Simulation summary

formula  symmetry  case  experimental value  functional  remark  result
rocksalt ZnO  Fm-3m, No. 225  -1.5% [111] uniaxial strain  unstrained ZnO (P63mc): volume 11.90 Å³/atom (293 K, diffraction)  hybrid DFT (HSE06)  -  average volume per atom 9.7 Å³ per atom
ordered CdSe0.5Te0.5  P4/nmm, No. 129  -  -  DFT (LDA)  -  average volume per atom 24.2 Å³ per atom
C2H5NO2  P21, No. 4  4 GPa  -  rVV10  -  calculated band gap 4.84 eV
PtPd2Al  Fmmm  +2% uniaxial strain along [100], other dimensions held  -  DFT (r2SCAN)  -  DOS within ~0.2 eV of E_F 0.536 states/eV per atom; E(ε) − E(0) 3.728 meV atom⁻¹; uniaxial stress (+ tensile, − compressive) 3.963 GPa
C18H4Cl4N4S4  P-1, No. 2  1.5 GPa  -  DD-r²SCANH  doubtful: the k-mesh, or the interpolation on it, may be too coarse  calculated smallest direct gap 2.279 eV
Y3FeGa5  P-62m, No. 189  -  -  DFT (r2SCAN)  -  DOS within ~0.2 eV of E_F 0.545 states/eV per atom; spin polarization around the Fermi energy -53.89 %; largest local spin magnetic moment μ_spin 2.495 μB
CaCuAsF  P4/nmm  -  -  DFT (r2SCAN)  -  average volume per atom 16.3 Å³ per atom
NbCuAl  Imma, No. 74  -  -  DFT (r2SCAN)  -  theoretical density 7.001 g/cm3; mean nearest-neighbour (NN) spacing 2.609 Å; unit-cell parameter a 4.924 Å; b-axis length 5.082 Å; unit-cell parameter c 6.956 Å; average of the 16 shortest interatomic distances from the Nb site 2.949 Å